compound; space group; case; theory; bulk elastic modulus [GPa]; measured
monoclinic NiCuAl2; P2/m; -; PET-OMat-S (machine-learned potential); 131; -
cubic Mo6PtAl; Pm-3; -; EAM (force field); 231; -
tetragonal Fe4Pd; I4/mmm; -; PET-OMat-S (machine-learned potential); 169; -
hexagonal Hf2Co12P7; P-6; -; SevenNet-0 (machine-learned potential); 220; -
rhombohedral Ta4CrC5; R-3m; -; PET-OMat-S (machine-learned potential); 278; -
monoclinic CoPt2Cu; P2/m; -; EAM (force field); 213; -
TlAlSb2; P-4m2; on the lattice of InAlSb2; GGA-PBEsol; 50; -
rhombohedral ZrGeN2; R-3m; -; PET-OMat-S (machine-learned potential); 138; -
tetragonal HfTiN2; P4/mmm; -; DFT-LDA; 308; -
rhombohedral Cs6OI4; R-3c; -; MACE-MPA-0 (machine-learned potential); 9; -
tetragonal PtPd2NiGe2; P-4m2; -; MACE-MPA-0 (machine-learned potential); 164; -
trigonal CdZn5Te6; P3m1; -; r2SCAN meta-GGA; 47; -
hcp La; P63/mmc; -; PET-OMat-S (machine-learned potential); 22; La (dhcp, P63/mmc): bulk modulus = 24.3 GPa
TaSiC2; P63mc; -; PET-MAD-S 1.6 (machine-learned potential); 206; -
monoclinic Pt2Ni2GeSi3; Pm; -; MACE-MPA-0 (machine-learned potential); 157; -
orthorhombic HfZr4CN4; Imm2; -; PET-OMAD-S (machine-learned potential); 234; -
trigonal InAl2Sb3; P3m1; -; PET-OMAD-S (machine-learned potential); 46; -
rhombohedral Ba3Mg2CdB3O9F3; R3; -; SevenNet-0 (machine-learned potential); 75; -
tetragonal Sr2ZnOsO6; P4/mmm; -; PET-OMat-S (machine-learned potential); 116; -
hexagonal ZrW4C5; P-6m2; -; MACE-MPA-0 (machine-learned potential); 405; -
cubic lead metasilicate; Pm-3m; -; r2SCAN meta-GGA; 236; PbSiO3 (P2/c): bulk modulus = 52 GPa (synchrotron X-ray diffraction in a diamond anvil cell with helium)
trigonal In8Te3Se3S2; P3m1; -; PET-OMat-S+D3(BJ) (machine-learned potential); 28; -
zinc-blende GaSb; F-43m; -; GGA-PBEsol; 51; bulk modulus = 58 GPa (zincblende, low-temperature limit)
trigonal InAl2AsSb2; P3m1; at the lattice parameters of GaAl2AsSb2; GGA-PBE; 64; -
BP; P63/mmc; -; r2SCAN+rVV10; 73; BP (F-43m): bulk modulus = 173 GPa
orthorhombic Li2MnF4; Cmmm; -; GGA-PBEsol; 68; -
orthorhombic Al5NP3As; Imm2; -; PET-OMat-S (machine-learned potential); 90; -
Co6SnGeC2; P4/mmm; -; PET-OMat-S (machine-learned potential); 208; -
tetragonal Sr2NbSnO6; P4/mmm; -; SevenNet-0 (machine-learned potential); 140; -
cubic perovskite BaMoO3; -; -; r2SCAN meta-GGA; 194; -
Ag3Sn; Pm-3m; on the lattice of Pt3Sn; PET-OMAD-S (machine-learned potential); 184; -
tetragonal RuCoPtAl3; P4mm; -; PET-OMat-S (machine-learned potential); 182; -